Computed values

Measurements on SiC (P63mc) find a static permittivity of 9.7 (6H). Within PBE+D3(BJ), 6H-silicon carbide [P63mc, No. 186] (relaxed from P63mc polymorph 2) is found to have a static dielectric constant κ of 10.4.
Within GGA-PBE, Pb2ZrSnO6 [Fm-3m, No. 225] (remark: doubtful) is found to have a hole effective mass (harmonic mean over directions) of 0.783 m_0.
W2Mo2S7Se [Cm] (-0.5% uniaxial strain along [001]) was studied in PBE+D3(BJ), where its volume per atom equals 17.6 Å^3/atom.
In5GaSb6 [C2/m, No. 12] (P = 0.5 GPa) was studied in r²SCAN, where its a-axis length equals 13.29 Å, its cell length b equals 6.054 Å, its lattice parameter c equals 8.600 Å, its ρ equals 6.975 g cm⁻³, its mean NN distance equals 2.954 Å and its shortest Sb nearest-neighbour distance equals 2.872 Å.
ZrTi3O8 [P-4m2, No. 115] (+1.5% uniaxial strain parallel to [110]) was studied in MS2, where its calculated band-gap energy equals 2.43 eV.
Ag4VFe3O8 [P1] was studied in PBE+U, where its E_f equals -1.37 eV per atom.
Ga2AlAs3 [Imm2, No. 44] ((001)-plane biaxial strain: +1%) was studied in PET-OMAD-S+D3(BJ) (machine-learned potential), where its lowest zone-center optical phonon frequency (negative if imaginary) equals 70.37 cm-1.
Within GGA-PBE, CdMn2ZnTe4 [Cm, No. 8] ((001)-plane biaxial strain: +2%) is found to have a total magnetic moment per atom of 1.25 μB/atom.
Within MACE-MPA-0 (machine-learned potential), Sn3SiO8 [R-3, No. 148] (+1% uniaxial strain parallel to [11-20]) is found to have a strain energy per atom of 0.983 meV/atom and a tension-positive uniaxial stress of 3.019 GPa.
Be2Zn2S3Se [P3m1] was studied in PBE+D3, where its hole effective mass (harmonic mean over directions) equals 0.414 m_0.
Within GGA-PBE, In3P2As [I-4m2, No. 119] is found to have an energy relative to the C222 ordering of 0.202 meV/atom.
Mg3ZnO4 [Cmmm, No. 65] was studied in PBE+D3 (remark: doubtful: it includes the strain energy of another functional's geometry), where its energy relative to the P3m1 phase equals -68.40 meV/atom.
Within PET-MAD-S 1.6+D3(BJ) (machine-learned potential), β-indium monoselenide is found to have a lowest zone-center optical phonon frequency (negative if imaginary) of 17.72 cm-1.
Experiment gives CeNi4Cd (F-43m) a = 7.069 Å (diffraction). Within GGA-PBE, CeNi4Cd [F-43m, No. 216] is found to have an a-axis length of 7.088 Å, a ρ of 9.091 g cm⁻³, a mean NN distance of 2.637 Å, a shortest Cd nearest-neighbour distance of 2.936 Å and a largest Cd–ligand distance in the first coordination shell of 3.069 Å.
As measured, InP (P63mc) has a band gap of 1.42 eV (nanostructure, 300 K, photoluminescence). Within PBE0, WZ indium phosphide (+3% uniaxial strain parallel to [0001]) is found to have a calculated smallest direct gap of 1.698 eV.
Within LDA, GaInSb2 [P3m1, No. 156] ((0001) in-plane biaxial strain of +2%, no out-of-plane cell relaxation) is found to have a density of electronic states g(E) within roughly 0.2 eV on either side of the Fermi level of 0.039 states/eV per atom and an average in-plane stress (tensile positive) of 2.174 GPa.
Ga3Sb2As [P3m1] (+1.5% biaxial strain in the (0001) plane) was studied in GGA-PBE, where its density of electronic states g(E) within roughly 0.2 eV on either side of the Fermi level equals 0.039 states/eV per atom.
When MgSiN2 (Pna21) is measured, the density is 3.12 g/cm³ (X-ray density, X-ray powder diffraction). Within GGA-PBEsol, magnesium silicon nitride [P3m1, No. 156] is found to have a ρ of 3.061 g cm⁻³, a mean NN distance of 1.788 Å, an a-axis length of 3.089 Å, a lattice parameter c of 5.277 Å and an avg. 1NN shell distance (Si site) of 1.646 Å.
Sr2TiZrO6 [P4/mmm, No. 123] was studied in r²SCAN, where its volume per atom equals 13.1 Å^3/atom.
Within LDA, LaPrCF [R3m, No. 160] is found to have a total magnetic moment per atom of 0.48 μB/atom.
hafnium pentatelluride [Cmcm, No. 63] was studied in PBE+D3(BJ), where its incompressibility equals 27 GPa.
TiWO5 [Pmn21, No. 31] ([010]–[100] shear strain: +1.5%) was studied in r²SCAN, where its mean NN distance equals 1.809 Å, its shortest Ti nearest-neighbour distance equals 1.704 Å and its largest Ti–ligand distance in the first coordination shell equals 1.704 Å.
Within GGA-PBE, TiSi2C3 [P3m1, No. 156] ((0001)-plane biaxial strain: -4.5%) is found to have an electron band mass of 0.64 m_0.
Within LDA (VWN), InSbSTe2 [R3m] (remark: doubtful: the gap is so narrow that the bands may be crossed or inverted) is found to have a calculated smallest direct gap of 0.810 eV.